Compound, Symmetry, Method, Result, lab value
orthorhombic FeB₄, -, r2SCAN meta-GGA, net magnetization 0.04 μB/atom, -
CdAs2O6, C2/m, r2SCAN+rVV10, cell volume per atom 13.2 Å^3/atom, "CdAs2O6 (P-31m): volume 10.91 Å³/atom (293 K, diffraction)"